First-principles data

Calculations on ordered Hf$_{0.5}$Ti$_{0.5}$Si (P2$_1$/m) (uniaxial [001] strain of -0.8%) with PBEsol yield a longest distance from Ti to its first shell of neighbours of 2.811 Å and a mean transverse strain of 0.230 %. Calculations on L10 FePd (P4/mmm) with MACE-MPA-0 (machine-learned potential) yield a bulk modulus of 168 GPa. With PET-MAD-S 1.6 (machine-learned potential), we obtain for Ag (Fm-3m) a bulk modulus of 84 GPa. In experiments on it, the bulk modulus is 100.7 GPa (300 K). Calculations on Sr$_2$GeMnO$_6$ (P$\bar{3}$m1) with BLYP (remark: not the ground state) yield a magnetic moment of 0.3 μB per atom. With HSE06+D3(BJ), we obtain for lanthanum orthotantalate (C2/c) (in the YTaO$_4$ lattice) a calculated smallest direct gap of 5.820 eV. With PET-OMat-S (machine-learned potential), we obtain for CdCoF4 (Cmmm) a lowest optical phonon at the zone centre (negative if imaginary) of 36.55 cm⁻¹. Calculations on NaCl-type tin antimonide (uniaxial [001] strain of -1%) with LDA yield a density of states within about 0.2 eV of the Fermi level of 0.429 states/eV per atom, a mean Fermi velocity of 13.82 10⁵ m/s, an energy relative to the unstrained cell of 1.557 meV/atom and a uniaxial stress, positive in tension of -1.585 GPa. With rVV10, we obtain for WZrS$_2$Te$_2$ (P$\bar{6}$m2) (under biaxial strain of +1.5% in the (0001) plane) a lattice constant a of 3.650 Å, a lattice constant c of 12.98 Å, a density of 6.590 g/cm³, a mean distance to the nearest neighbour of 2.702 Å, a shortest distance from S to its first shell of neighbours of 2.626 Å and a longest distance from S to its first shell of neighbours of 2.626 Å. Calculations on In4SbAs3 (P3m1) (+0.8% biaxial strain in the (0001) plane) with PBE yield an energy relative to the unstrained cell of 1.150 meV/atom and a mean in-plane stress, positive in tension of 0.716 GPa. With MACE-MPA-0 (machine-learned potential), we obtain for Li3BiS3 (R3c) a volume of 20 Å³ per atom. With GFN1-xTB (tight binding), we obtain for a sheet of WS2 (+2% uniaxial strain in its plane, at right angles to a shortest lattice vector, other dimensions held) a lowest optical phonon at the zone centre (negative if imaginary) of 301.8 cm⁻¹. Calculations on scheelite thorium orthogermanate (under biaxial strain of +1.5% in the (001) plane) with r²SCAN+D3(BJ) yield a volume of 13 Å³ per atom. In the lab, unstrained ThGeO4 (I41/amd) shows a volume of 14.24 Å³/atom (diffraction). With GFN1-xTB (tight binding), we obtain for a 2D form of NbWS$_2$Se$_2$ (in-plane strain: -1.5%, biaxial) a density of states within about 0.2 eV of the Fermi level of 0.700 states/eV per atom, an energy relative to the unstrained cell of 3.812 meV/atom and a mean in-plane stress, positive in tension of -1.483 N/m. With LDA (VWN), we obtain for VSe2 (P-3m1) (+2.25% biaxial strain in the (0001) plane) a magnetic moment of 0.0 μB per atom. Calculations on Mg$_2$CaHgSe$_4$ (magnesium calcium mercury selenide) (R3m) with r2SCAN yield a calculated smallest direct gap of 1.402 eV. With PBE, we obtain for Sr$_2$ZrTiO$_6$ (strontium zirconium titanium oxide) (P4mm) a calculated band gap of 2.0 eV. Calculations on GeBi$_2$Sb$_2$Se$_7$ (P3m1) (under biaxial strain of +1% in the (0001) plane) with HSE06@PBE (remark: doubtful: the step to a band edge, which was taken from another method's bands, may not hold here) yield a calculated band gap of 0.3 eV. Calculations on AlBN$_2$ (P$\bar{4}$m2) with MACE-MPA-0 (machine-learned potential) yield a volume of 8 Å³ per atom. With PET-OMat-S (machine-learned potential), we obtain for Li$_2$Pt$_7$Pd$_7$ intermetallic (C2) (under biaxial strain of +1% in the (001) plane) a volume of 15 Å³ per atom. Calculations on InGaPAs (R3m) (under biaxial strain of -1% in the (0001) plane) with PBEsol yield a lattice constant a of 4.029 Å, a lattice constant c of 20.23 Å, a density of 5.087 g/cm³, a mean distance to the nearest neighbour of 2.461 Å, a shortest distance from In to its first shell of neighbours of 2.541 Å and a longest distance from In to its first shell of neighbours of 2.554 Å. With LDA, we obtain for ordered Ge$_{0.875}$Si$_{0.125}$C (P3m1) a density of states within about 0.4 eV of the Fermi level of 0.171 states/eV per atom. With r2SCAN, we obtain for IrCu$_3$ intermetallic (Cmmm) a density of states within about 0.2 eV of the Fermi level of 0.522 states/eV per atom and a mean Fermi velocity of 5.470 10⁵ m/s. Calculations on Sr$_2$ZnWS$_6$ (strontium zinc tungsten sulfide) (Fm$\bar{3}$m) with PBE yield a volume of 22 Å³ per atom. Calculations on zirconium(III) nitride (P6$_3$/mmc) (+1% [0001] uniaxial strain, lateral dimensions fixed) with LDA (remark: doubtful) yield a mean Fermi velocity of 4.708 10⁵ m/s.